At the DFT-PBE level, ordered Sn0.125Si0.875 in Pm shows a lowest optical-branch frequency at the BZ center (negative for an imaginary mode) of 40.77 1/cm.

According to PET-OMat-S (machine-learned potential), In1 N5 Sc3 Y1 in Cmcm has a polycrystalline shear modulus in the Voigt-Reuss-Hill approximation of 117.2 GPa, a modulus of elasticity (Hill average) of 287.6 GPa, a largest normal-mode wavenumber at the simulation cell's Brillouin-zone center of 617.2 1/cm, an energy relative to the I4mm ordering of 3.996 meV per atom, a VRH Poisson's ratio of 0.227 and a longitudinal acoustic velocity (polycrystalline average) of 7.833 km/s.

At the DFT-PBE level, Al3 As1 P2 in Pmm2 shows a largest P–ligand distance in the first coordination shell of 2.400 Å.

According to DFT (LDA), Al2 B3 Ga1 N6 in Amm2 (remark: doubtful: it includes the strain energy of another functional's geometry) has a ΔEf of -1.11 eV/atom.

At the DFT-PBEsol level, CsCl-type MgAg shows an average volume per atom of 17.7 A^3/atom. Experimentally, it has a volume of 18.16 Å³/atom (diffraction).

According to DFT-PBE, C1 Ge4 Si3 Sn2 in P3m1 (under 8 GPa) (remark: doubtful: the k-mesh, or the interpolation on it, may be too coarse) has a Fermi-level density of states of 0.262 states/eV per atom.

At the DFT (LDA) level, Ni1 Si4 Ti3 in Pmc2_1 ((001) plane strained biaxially by +1%) shows an electronic density of states near the Fermi level (within about 0.4 eV) of 0.574 states/eV per atom, a strain-induced change in total energy of 2.018 meV per atom and an average in-plane stress (σxx + σyy)/2 (tensile > 0) of 2.113 GPa.

At the DFT-r2SCAN level, tetragonal YOCl in P4/nmm shows an average volume per atom of 16.9 A^3/atom. As measured, YOCl (P4/nmm) has a volume of 16.75 Å³/atom (diffraction).

At the PET-MAD-S 1.6 (machine-learned potential) level, Ge1 Nb1 Si1 Ti1 in Pmmm shows an average volume per atom of 15.8 A^3/atom.

According to DFT-r2SCAN, Cu2 In1 Ni1 in F-43m (under 10 GPa) has an average volume per atom of 12.6 A^3/atom.

According to PBE+D3(BJ), Sc2 Te3 in R-3m has an average volume per atom of 28.4 A^3/atom. In experiments on Sc2 Te3 (Fddd), the volume is 29.41 Å³/atom (298 K, diffraction).

According to GW (G0W0@PBE), InGaSe2 in R3m (+3% biaxial strain in the (0001) plane) (remark: doubtful: the step to a band edge, which was taken from another method's bands, may not hold here) has a theoretical Eg of 0.00 eV.

At the PET-OMat-S (machine-learned potential) level, anti-bixbyite Mg3P2 shows a ΔEf of -0.68 eV/atom. Experiment gives it a formation enthalpy of -464 kJ/mol, or -0.962 eV/atom (298 K).

According to DFT-PBEsol, NaAgClBr in R3m (-1.5% biaxial strain in the (0001) plane) (remark: without LO-TO splitting) has a highest-frequency Γ mode without LO–TO splitting of 175 1/cm.

According to DFT-PBEsol, Zr2Ti2NbN5 in C2/m (-1% biaxial strain in the (001) plane) has an electronic density of states near the Fermi level (within about 0.2 eV) of 0.379 states/eV per atom, a strain-induced change in total energy of 3.813 meV per atom and an average in-plane stress (σxx + σyy)/2 (tensile > 0) of -5.738 GPa.

According to SCAN, Lu1 O3 V1 in Pm-3m (lattice fixed to that of PrVO3) (remark: doubtful) has a net magnetization of 0.40 μB per atom.

According to DFT-PBE, Bi2 O8 Ti1 W1 in C2 (-1.2% axial strain in the [010] direction) has a cell length a of 7.105 Å, a lattice constant b of 11.31 Å, a lattice parameter c of 5.046 Å, a mass density of 8.157 g cm⁻³, a mean nearest-neighbour (NN) spacing of 1.950 Å and a smallest first-neighbour distance of tungsten of 1.853 Å.

According to PET-MAD-S 1.6 (machine-learned potential), Ir1 O2 in P4_2/mnm ((110) plane strained biaxially by -1%) has a strain-induced change in total energy of 4.869 meV per atom and an average in-plane stress (σxx + σyy)/2 (tensile > 0) of -7.607 GPa.

At the DFT-PBEsol level, ordered Ga0.75Al0.25N in P-43m ((001) plane strained biaxially by -0.8%) shows a lowest optical-branch frequency at the BZ center (negative for an imaginary mode) of 189.1 1/cm.

According to SevenNet-l3i5+D3(BJ) (machine-learned potential), InGa2P3 in P63mc has a polycrystalline shear modulus in the Voigt-Reuss-Hill approximation of 33.14 GPa, a modulus of elasticity (Hill average) of 85.60 GPa, an elastic tensor component C11 of 111.8 GPa, an elastic tensor component C12 of 43.61 GPa, an elastic tensor component C13 of 40.41 GPa and an elastic tensor component C33 of 146.1 GPa.

At the PET-OMat-S (machine-learned potential) level, N2 Ru1 Ta1 in P-6m2 shows a lowest optical-branch frequency at the BZ center (negative for an imaginary mode) of -170.6 1/cm.

At the DFT-PBE level, Ba1 O6 Pb1 Ru2 in I-42m (lattice fixed to that of SrPbRu2O6) shows a theoretical Eg of 0.00 eV.

At the DFT (LDA) level, 2H-SnS2 in P-3m1 (+1% biaxial strain in the (0001) plane) shows a strain-induced change in total energy of 1.935 meV per atom and an average in-plane stress (σxx + σyy)/2 (tensile > 0) of 1.452 GPa.

At the DFT-PBE level, ordered Mg0.5Zn0.5Al2Se4 in F-43m shows an average volume per atom of 22.3 A^3/atom.

According to DFT-PBE, rutile SnO2 ((001) plane strained biaxially by -1%) has a cell length a of 4.784 Å, a lattice parameter c of 3.265 Å, a mass density of 6.697 g cm⁻³, a mean nearest-neighbour (NN) spacing of 2.074 Å, a smallest first-neighbour distance of tin of 2.074 Å and a largest Sn–ligand distance in the first coordination shell of 2.093 Å. As measured, unstrained SnO2 (cassiterite, P42/mnm) has a density of 7 g/cm³ (synthetic). As measured, unstrained SnO2 (tetragonal, P42/mnm) has a = 4.737, c = 3.185 Å.

According to SevenNet-0 (machine-learned potential), Co3 Fe3 O8 in R-3m has a polycrystalline shear modulus in the Voigt-Reuss-Hill approximation of 43.31 GPa, a modulus of elasticity (Hill average) of 103.3 GPa, an elastic tensor component C11 of 134.8 GPa, an elastic tensor component C12 of 27.67 GPa, an elastic tensor component C13 of 14.78 GPa and an elastic tensor component C33 of 122.4 GPa.

At the LAK level, ordered Sn0.5Si0.5C in R3m shows an average volume per atom of 13.4 A^3/atom.

According to SCAN, As1 Bi1 Fe2 O6 in R3 (non-spin-polarized) (remark: doubtful: it includes the strain energy of another functional's geometry) has a relative energy vs. the run started from ferromagnetic order of 731.5 meV per Fe atom.

At the DFT-PBEsol level, Ir2 Pt1 Si4 Ti1 in Pm shows a mean bond length between the Ir site and its 6 nearest neighbours of 2.470 Å.

According to PET-OMat-S (machine-learned potential), Co3Al5 in Pm (-1% biaxial strain in the (001) plane) has an average volume per atom of 12.7 A^3/atom.

At the DFT-PBE level, rhombohedral Ba2BiTaO6 ((0001) plane strained biaxially by -3%) shows an electron effective mass of 0.52 m_e.

At the DFT-PBE level, Co3 Cu1 Ni1 in R3m (+1.6% strain along the [0001] axis, no transverse cell relaxation) shows an electronic density of states near the Fermi level (within about 0.2 eV) of 0.906 states/eV per atom, a spin polarization ratio near the Fermi energy of -64.92 % and a largest local magnetic moment (spin contribution) of 1.631 μ_B.